Bi₃SbSeTe₅(010) slab (Cm, #8), d_slab = 8.6 Å; HSE06+D3(BJ); computed energy gap: 1.46 eV
Al₄As₃F₃(010) slab (Cm, #8), d_slab = 4.0 Å; DFT-PBE; computed energy gap: 2.36 eV
InGaAl₂P₄ (Cm, #8); HSE06@PBE; computed energy gap: 2.16 eV
ordered Sn₀.₂₅Si₀.₂₅Ge₀.₅ (P4̄m2, #115); DFT-r2SCAN (remark: doubtful: the gap is so narrow that the bands may be crossed or inverted); computed energy gap: 0.12 eV
ScSbSeTe₂, freestanding sheet; DFT-HSE06; computed energy gap: 1.67 eV
hcp silver(101̄0) slab, d_slab = 12.4 Å; DFT (LDA); computed energy gap: 0.00 eV [measured: bulk Ag (Fm-3m): band gap 0 eV (a metal, no gap)]
Ti₂SiGeN₄O₂ (P1, #1); DFT-HSE06; computed energy gap: 3.85 eV
ordered Bi₂Se₀.₅S₂.₅ (Pm, #6), freestanding sheet, layer count 3; PBE+D3(BJ); computed energy gap: 0.43 eV
Bi4AsTeSe3Br (Cm); PBE+D3(BJ) (remark: doubtful: the gap is so narrow that the bands may be crossed or inverted); computed energy gap: 0.11 eV
ordered ZrSe₁.₅S₁.₅ (Pm, #6), freestanding sheet, 1 monolayer; PBE0@PBE (remark: doubtful: the step to a band edge, which was taken from another method's bands, may not hold here); computed energy gap: 2.07 eV
In₄AlGa₃P₄As₄ (P1, #1); HSE06@PBE; computed energy gap: 1.32 eV
chalcopyrite silver indium sulfide(110) slab, d_slab = 6.2 Å; DFT-PBEsol; computed energy gap: 1.51 eV [measured: bulk AgInS2 (chalcopyrite, I-42d): band gap 1.88 eV (300 K, direct)]
ScInN2 (I41/amd), (001) surface, 6.8 Å film; WC; computed energy gap: 0.15 eV
TaWMo, film, in (010) orientation,, thickness ≈ 14 Å, indices referred to the ordered cell; PW91; computed energy gap: 0.00 eV
YScInAlO₆ (R3, #146); DFT-PBE; computed energy gap: 3.75 eV
Cs₂Pb₂Cl₃IBr₂ (Pmm2, #25); DFT-PBEsol; computed energy gap: 1.52 eV
boron arsenide (P3m1, #156); HSE06@PBE; computed energy gap: 0.91 eV [measured: BAs (cubic (zinc blende), F-43m): band gap 1.82 eV (single crystal, 300 K, UV-visible absorption)]
GeSb₂Se₂Te₂ (R3m, #160); rev-vdW-DF2; computed energy gap: 0.41 eV
AuLiGa(110) slab (F4̄3m, #216), d_slab = 10.6 Å; RPBE+D3; computed energy gap: 0.00 eV
CuPt-ordered In2PAs (R3m), (11-20) surface, 4.2 Å film; HSE06@PBE; computed energy gap: 2.31 eV
In₂GaSe₃, freestanding sheet; SCAN; computed energy gap: 1.71 eV
zinc-blende AlAs (F-43m); HSE06@PBE; computed energy gap: 2.09 eV [measured: band gap 2.15 eV (zincblende, 300 K, indirect, excitonic gap, photoluminescence)]
TaNbS₂Te₂, freestanding sheet; DFT-HSE06; computed energy gap: 0.00 eV
Sb₂Te₂Se, freestanding sheet; GLLB-SC; computed energy gap: 1.44 eV